| crystal | symmetry | case | theory | remark | result | measured |
|---|---|---|---|---|---|---|
| Sc3Sn2Si3 | P-62m | - | OFR2 | doubtful: it includes the strain energy of another functional's geometry | formation energy -0.43 eV/atom | - |
| InCuGa₂O₄ | #12 | neutral antisite Ga on the Cu sublattice, calculated in a cell of 32 atoms | GGA-PBEsol | - | density of states within about 0.4 eV of the Fermi level 0.149 states/eV per atom | - |
| ordered Hg₀.₂₅Zn₀.₇₅S₀.₇₅Te₀.₂₅ (112̄0) surface | #156 | 10.0 Å thin film | HSE | - | surface energy 0.16 J/m2 | - |
| In₃Ga₃As₂Sb₄ | #156 | Cd atom occupying an In lattice site (site 1 of 3), 1/9 substitution | HSE | - | calculated gap between filled and empty levels 0.000 eV | - |
| Co2Pt2Ni5 | C2/m | (100) surface, 10.2 Å film | r²SCAN | - | work function 4.46 eV | - |
| TaNbPd6 | P-6m2 | - | LDA (VWN) | - | density of states within about 0.4 eV of the Fermi level 0.515 states/eV per atom | - |
| Ag₈Cu | #164 | neutral Cu vacancy, calculated in a cell of 36 atoms | r2SCAN+SOC | - | density of states within about 0.4 eV of the Fermi level 0.264 states/eV per atom | - |
| NbNi₁₄Zn | #123 | - | GGA-PBEsol | - | density of states within about 0.4 eV of the Fermi level 1.339 states/eV per atom; spin polarisation near the Fermi level -40.81 %; largest spin moment on one atom 0.725 μB | - |
| Tl₂ZnF₄ (001) surface | #139 | 20.7 Å thin film | HSE | - | ionization potential 6.76 eV | - |
| Fe3S4 | C2/m | - | BLYP | - | volume 15.4 Å³/atom | Fe3S4 (R-3m): volume 17.13 Å³/atom (diffraction) |
| ordered InSe₀.₅S₀.₅ (110) surface | #31 | 3.8 Å thin film | HSE | - | electron affinity 4.40 eV | - |
| AuAg₁₂Sn₃ | #38 | Zn atom occupying a Sn lattice site (site 1 of 2), 1/6 substitution | WC | doubtful: it includes the strain energy of another functional's geometry | substitution energy 0.02 eV | - |